compound  symmetry  system  method  remark  result  observed
L12 ScGa₃  -  -  r2SCAN  -  lattice parameter along the a axis 4.078 angstrom  a = 4.095 Å (diffraction)
tetragonal Ti₃WCu₂  No. 123  palladium substitutional on copper (PdCu), Pd doping level: 25%  r2SCAN  -  lattice parameter along the a axis 3.149 angstrom; lattice parameter c 9.160 angstrom; mean dopant–neighbour distance over the 14 closest atoms 2.893 angstrom; volumetric strain based on volume per atom 1.621 %  -
rhombohedral Sn₂Ge₂SeTe₃  No. 160  gold substitutional on germanium (AuGe) (next to 3 Se and 3 Te), site fraction 1/8  PBEsol  -  lattice parameter along the a axis 4.220 angstrom; lattice parameter c 42.09 angstrom; mean dopant–neighbour distance over the 6 closest atoms 2.911 angstrom; volumetric strain based on volume per atom -1.711 %  -
tetragonal MgAu₅Al  No. 123  -  r2SCAN  -  lattice parameter along the a axis 4.222 angstrom; lattice parameter c 6.983 angstrom  -
CN  Pnnm  Zn substituting for C, 1 in 16  HSE06  -  lattice parameter along the a axis 4.014 angstrom; cell parameter along the b axis 5.354 angstrom; lattice parameter c 2.402 angstrom; mean dopant–neighbour distance over the 4 closest atoms 1.867 angstrom; volumetric strain based on volume per atom 6.372 %  -
monoclinic Hf₆CuZn₅  No. 12  -  r2SCAN  -  lattice parameter along the a axis 8.005 angstrom; cell parameter along the b axis 13.89 angstrom; lattice parameter c 4.633 angstrom  -
trigonal Cd₂Zn₂S₃Te  No. 156  bismuth substitutional on tellurium (BiTe) (next to 1 Cd and 3 Zn), site fraction 1/6  r2SCAN  -  lattice parameter along the a axis 4.077 angstrom; lattice parameter c 27.34 angstrom; mean dopant–neighbour distance over the 4 closest atoms 2.663 angstrom; volumetric strain based on volume per atom 0.011 %  -
trigonal Ga₄B₂As₃Sb₃  No. 156  -  r2SCAN  -  lattice parameter along the a axis 3.995 angstrom; lattice parameter c 19.73 angstrom  -
monoclinic In₂Si₂O₇  No. 12  -  PBEsol  -  lattice parameter along the a axis 6.634 angstrom; cell parameter along the b axis 8.659 angstrom; lattice parameter c 4.731 angstrom; theoretical density 4.982 g/cc; mean nearest-neighbor separation 1.724 angstrom; β angle of the conventional unit cell 102.6 deg  a = 6.626, b = 8.604, c = 4.707 Å (single crystal, 300 K, single-crystal X-ray diffraction, on the paper's own axes), density = 5112 kg/m³
monoclinic AcHO₂  No. 4  lanthanum substitutional on actinium (LaAc), site fraction 1/8  HSE06  -  lattice parameter along the a axis 4.462 angstrom; cell parameter along the b axis 4.071 angstrom; lattice parameter c 6.615 angstrom; mean dopant–neighbour distance over the 10 closest atoms 2.693 angstrom; volumetric strain based on volume per atom -1.373 %  -
Ti5Se4  I4/m  Si substituting for Ti (12-fold site), 1 in 15  r2SCAN  -  lattice parameter along the a axis 9.793 angstrom; lattice parameter c 3.407 angstrom; mean dopant–neighbour distance over the 12 closest atoms 2.820 angstrom; volumetric strain based on volume per atom -0.252 %  -
trigonal Pb₆S₂Se₃Te  No. 164  tin substitutional on lead (SnPb) (site 1 of 3), site fraction 1/24  r2SCAN  -  lattice parameter along the a axis 4.361 angstrom; lattice parameter c 21.37 angstrom; mean dopant–neighbour distance over the 6 closest atoms 3.006 angstrom; volumetric strain based on volume per atom -0.004 %  -
monoclinic SrCuMnTe₃  No. 11  -  PBEsol  -  lattice parameter along the a axis 8.411 angstrom; cell parameter along the b axis 4.129 angstrom; lattice parameter c 9.296 angstrom  -
rocksalt PuTe  -  yttrium substitutional on plutonium (YPu), site fraction 1/16  PBEsol  -  lattice parameter along the a axis 6.167 angstrom; mean dopant–neighbour distance over the 6 closest atoms 3.071 angstrom; volumetric strain based on volume per atom -0.249 %  -
orthorhombic MnFeGe  No. 62  silicon substitutional on germanium (SiGe), Si doping level: 12.5%  PBEsol  -  lattice parameter along the a axis 6.347 angstrom; cell parameter along the b axis 3.183 angstrom; lattice parameter c 7.463 angstrom; mean dopant–neighbour distance over the 9 closest atoms 2.410 angstrom; volumetric strain based on volume per atom -0.817 %  -
HfZr2TiO8  P-42m  -  r2SCAN  -  lattice parameter along the a axis 5.071 angstrom; lattice parameter c 5.048 angstrom  -
tetragonal MgZrRuRh  No. 99  lithium substitutional on magnesium (LiMg), site fraction 1/8  r2SCAN  -  lattice parameter along the a axis 3.215 angstrom; lattice parameter c 6.216 angstrom; mean dopant–neighbour distance over the 14 closest atoms 2.920 angstrom; volumetric strain based on volume per atom -0.749 %  -
monoclinic Ta₄NbN₅  No. 8  -  r2SCAN  -  lattice parameter along the a axis 12.61 angstrom; cell parameter along the b axis 2.940 angstrom; lattice parameter c 5.851 angstrom  -
tetragonal Sr₂Pd₄Sn₃As  No. 115  nickel substitutional on palladium (NiPd) (site 3 of 3), site fraction 1/16  r2SCAN  -  lattice parameter along the a axis 4.645 angstrom; lattice parameter c 10.41 angstrom; mean dopant–neighbour distance over the 5 closest atoms 2.514 angstrom; volumetric strain based on volume per atom -0.863 %  -
triclinic K₂MnHgCl₆  No. 2  -  HSE06  not the ground state  lattice parameter along the a axis 6.941 angstrom; cell parameter along the b axis 7.450 angstrom; lattice parameter c 7.134 angstrom; theoretical density 3.304 g/cc; mean nearest-neighbor separation 2.605 angstrom; minimum nearest-neighbour distance 2.428 angstrom  -
MgScRhZn  F-43m  -  r2SCAN  -  lattice parameter along the a axis 6.420 angstrom; theoretical density 5.964 g/cc; mean nearest-neighbor separation 2.780 angstrom; minimum nearest-neighbour distance 2.780 angstrom  -
rhombohedral Bi₃Se₄  No. 166  -  r2SCAN+D3(BJ)  -  lattice parameter along the a axis 4.321 angstrom; lattice parameter c 37.76 angstrom; theoretical density 7.692 g/cc; mean nearest-neighbor separation 2.903 angstrom; mean interlayer d-spacing 12.59 angstrom  a = 4.23, c = 40.5 Å (rhombohedral, related to tetradymite, hexagonal axes, electron diffraction)
trigonal Ti₄Sn₂CP  No. 164  nitrogen substitutional on carbon (NC), site fraction 1/4  r2SCAN  -  lattice parameter along the a axis 3.278 angstrom; lattice parameter c 14.02 angstrom; mean dopant–neighbour distance over the 6 closest atoms 2.165 angstrom; volumetric strain based on volume per atom -0.429 %  -
α-BiFeO₃  -  -  PBEsol  -  lattice parameter along the a axis 5.544 angstrom; lattice parameter c 13.65 angstrom  a = 5.581, c = 13.876 Å (rhombohedral perovskite, 298 K)
TaSn2S3Se3  P3m1  -  r2SCAN+D3(BJ)  -  lattice parameter along the a axis 3.641 angstrom; lattice parameter c 18.25 angstrom  -
monoclinic MgCdZn₂O₄  No. 6  nitrogen substitutional on oxygen (NO) (next to 2 Cd, 1 Mg and 1 Zn), N doping level: 6.25%  r2SCAN  -  lattice parameter along the a axis 5.359 angstrom; cell parameter along the b axis 3.286 angstrom; lattice parameter c 5.870 angstrom; mean dopant–neighbour distance over the 4 closest atoms 2.076 angstrom; volumetric strain based on volume per atom 0.277 %  -
monoclinic Mo₅Si₃  No. 15  carbon substitutional on silicon (CSi) (next to 8 Mo and 2 Si), site fraction 1/12  r2SCAN  -  lattice parameter along the a axis 10.76 angstrom; cell parameter along the b axis 9.583 angstrom; lattice parameter c 4.873 angstrom; mean dopant–neighbour distance over the 10 closest atoms 2.481 angstrom; volumetric strain based on volume per atom -1.648 %  -
orthorhombic WRh  No. 51  -  r2SCAN  -  lattice parameter along the a axis 4.432 angstrom; cell parameter along the b axis 2.746 angstrom; lattice parameter c 4.826 angstrom; theoretical density 16.21 g/cc; mean nearest-neighbor separation 2.709 angstrom; minimum nearest-neighbour distance 2.709 angstrom  -
rhombohedral MoSSe  No. 160  -  HSE06+D3  -  lattice parameter along the a axis 3.199 angstrom; lattice parameter c 38.33 angstrom; theoretical density 6.070 g/cc; mean nearest-neighbor separation 2.426 angstrom; mean interlayer d-spacing 6.388 angstrom  -
monoclinic Mg₂Cd₄S₃Se₃  No. 10  -  r2SCAN  -  lattice parameter along the a axis 6.752 angstrom; cell parameter along the b axis 3.896 angstrom; lattice parameter c 9.544 angstrom  -
ferroelectric orthorhombic HfO₂  -  -  r2SCAN  -  lattice parameter along the a axis 5.223 angstrom; cell parameter along the b axis 5.009 angstrom; lattice parameter c 5.037 angstrom  -
monoclinic Ga₃Al₅P₅As₃  No. 8  -  r2SCAN  -  lattice parameter along the a axis 25.70 angstrom; cell parameter along the b axis 3.923 angstrom; lattice parameter c 6.792 angstrom  -